{"compound": "TiO2", "space_group": "No. 164", "method": "PBE+D3(BJ)", "calculated smallest direct gap [eV]": 2.594, "observed": "TiO2 (anatase, I41/amd): smallest direct gap 3.5 eV"}
{"compound": "Pb2ZrTiO6", "space_group": "P4mm", "method": "DFT-PBEsol", "calculated smallest direct gap [eV]": 2.083}
{"compound": "WMoO6", "space_group": "P4mm", "method": "DFT (LDA)", "remark": "doubtful: the gap is so narrow that the bands may be crossed or inverted", "calculated smallest direct gap [eV]": 0.149}
{"compound": "Ba3P6N8O6", "space_group": "No. 147", "system": "+4.5% shear strain between [1-100] and [11-20]", "method": "HSE06@PBE", "calculated smallest direct gap [eV]": 6.032}
{"compound": "BaSrFeH6", "space_group": "No. 216", "system": "on the lattice of BaCaFeH6", "method": "DFT-PBE", "calculated smallest direct gap [eV]": 1.276}
{"compound": "Cu2PbO2", "space_group": "No. 15", "system": "-2.25% biaxial strain in the (010) plane", "method": "DFT-HSE06", "calculated smallest direct gap [eV]": 1.798, "observed": "unstrained Cu2PbO2 (C2/c): band gap 1.7 eV (powder, optical measurement)"}
{"compound": "RbAu3Se2", "space_group": "No. 164", "system": "+2.4% biaxial strain in the (0001) plane", "method": "GW (G0W0@PBE)", "calculated smallest direct gap [eV]": 2.346}
{"compound": "Cd2MgSSe2", "space_group": "No. 119", "method": "DFT-r2SCAN", "calculated smallest direct gap [eV]": 1.849}
{"compound": "wolframite-type ScNbO4", "space_group": "No. 13", "system": "-1% biaxial strain in the (001) plane", "method": "HSEsol", "calculated smallest direct gap [eV]": 5.021, "observed": "unstrained ScNbO4 (monoclinic wolframite-type, P2/c): band gap 4.8 eV (powder, UV-vis diffuse reflectance)"}
{"compound": "LiSb3O8", "space_group": "No. 14", "system": "at 9 GPa", "method": "mBJ", "calculated smallest direct gap [eV]": 3.084}
{"compound": "2H-WSe2", "method": "DFT-HSE06", "calculated smallest direct gap [eV]": 1.937, "observed": "smallest direct gap 1.62 eV (300 K, piezoreflectance)"}
{"compound": "Cs2Rb2Cl3Br", "space_group": "P4mm", "system": "+1.6% biaxial strain in the (100) plane, other dimensions held", "method": "B3LYP", "calculated smallest direct gap [eV]": 6.023}
{"compound": "Tl2SiF6", "space_group": "No. 225", "system": "-3% biaxial strain in the (111) plane", "method": "DFT (LDA)", "calculated smallest direct gap [eV]": 4.633}
{"compound": "MgSnO3", "space_group": "R32", "system": "on the lattice of CdSnO3", "method": "DFT-PBEsol", "calculated smallest direct gap [eV]": 1.587}
{"compound": "In2GeSiO7", "space_group": "No. 8", "system": "+2% biaxial strain in the (001) plane, other dimensions held", "method": "DFT (LDA)", "calculated smallest direct gap [eV]": 2.005}
{"compound": "Y3AlO6", "space_group": "No. 146", "system": "-3.6% uniaxial strain along [11-20]", "method": "HSE06@PBE", "calculated smallest direct gap [eV]": 6.650}